DFT results

crystal, symmetry, case, functional, result, measured
D019 Mg3Y, No. 194, "neutral Mg antisite on the Y site, supercell of 24 atoms", OFR2, density of electronic states g(E) within roughly 0.4 eV on either side of the Fermi level 0.708 states/eV per atom, -
BaIrGa2, P63/mmc, "neutral Ba vacancy, 32-atom cell", MS1, density of electronic states g(E) within roughly 0.4 eV on either side of the Fermi level 0.576 states/eV per atom, -
BaGa4Pd3, No. 123, "Zn-on-Ga substitution, on 1 of 16 sublattice sites", PBEsol, density of electronic states g(E) within roughly 0.4 eV on either side of the Fermi level 0.456 states/eV per atom, -
Al8Cr, No. 139, "neutral Al-site vacancy (next to 10 Al and 2 Cr), supercell of 27 atoms", r2SCAN, density of electronic states g(E) within roughly 0.4 eV on either side of the Fermi level 0.429 states/eV per atom; maximum local spin moment 3.174 Bohr magnetons, -
C3N4Nb4Ta3, No. 156, "S-on-N substitution (site 3 of 4), 25% S doping", PBEsol, density of electronic states g(E) within roughly 0.4 eV on either side of the Fermi level 0.395 states/eV per atom, -
A15 V3Ir, Pm-3n, -, r2SCAN, density of electronic states g(E) within roughly 0.4 eV on either side of the Fermi level 0.709 states/eV per atom, -
MoNbSe8Ti2, No. 1, -, HSE06+D3(BJ), density of electronic states g(E) within roughly 0.4 eV on either side of the Fermi level 0.233 states/eV per atom, -
hexagonal FeMnP, -, -, PBEsol, density of electronic states g(E) within roughly 0.4 eV on either side of the Fermi level 0.769 states/eV per atom; spin polarization ratio near the Fermi energy -26.11 %; maximum local spin moment 2.759 Bohr magnetons, FeMnP (Pnma): ordered moment 2.6 μB (for Mn)
C2Hf2N3Ti3, No. 166, "W-on-Hf substitution, on 1 of 8 sublattice sites", PBEsol, density of electronic states g(E) within roughly 0.4 eV on either side of the Fermi level 0.327 states/eV per atom, -
Ga2TiZr2, No. 12, "Nb-on-Ti substitution, on 1 of 7 sublattice sites", HSE06, density of electronic states g(E) within roughly 0.4 eV on either side of the Fermi level 0.649 states/eV per atom, -
Al3RuSc3Sn2, No. 189, "Hf-on-Sc substitution, on 1 of 9 sublattice sites", r2SCAN, density of electronic states g(E) within roughly 0.4 eV on either side of the Fermi level 0.282 states/eV per atom, -
Ti2MoSi2, P4/mbm, "neutral Ti-on-Mo antisite, 40-atom cell", LDA, density of electronic states g(E) within roughly 0.4 eV on either side of the Fermi level 0.513 states/eV per atom, -
AuCaIn, No. 62, -, r2SCAN+rVV10, density of electronic states g(E) within roughly 0.4 eV on either side of the Fermi level 0.415 states/eV per atom, -
TiIrAl5, P4/mmm, "Ru substituting for Ir, 1 in 4", LDA, density of electronic states g(E) within roughly 0.4 eV on either side of the Fermi level 0.434 states/eV per atom, -
Cu3Hf5, No. 123, "neutral Hf antisite on the Cu site (13-fold site), supercell of 32 atoms", r2SCAN, density of electronic states g(E) within roughly 0.4 eV on either side of the Fermi level 0.779 states/eV per atom, -
1T-TiSe2, P-3m1, "Lu substituting for Ti, 5.56% Lu", HSE06+D3(BJ), density of electronic states g(E) within roughly 0.4 eV on either side of the Fermi level 0.115 states/eV per atom, -